According to BEEF-vdW, $\mathrm{Na_{Mg}}$ in chalcopyrite MgSiP$_2$ (1/16 substitution) (remark: doubtful: the moment doesn't fit the electron count, so bands are partly filled on this k-mesh) has a calculated max. energy gap near E$_F$ of 1.433 eV and a calculated ε(lowest unoccupied) − ε(highest occupied) of 0.000 eV. As measured, undoped MgSiP2 (chalcopyrite, I-42d) has a band gap of 2.34 eV (UV-vis-NIR transmittance).
At the HSE06 level, As substituting for Te (site 4 of 5) in Pb5Cd2Se2Te5 (Cm) (1 in 15) (remark: doubtful: the cells may differ in a second way, such as a distortion that only some of them made, so their differences needn't come from the stated change) shows a calculated max. energy gap near E$_F$ of 0.774 eV.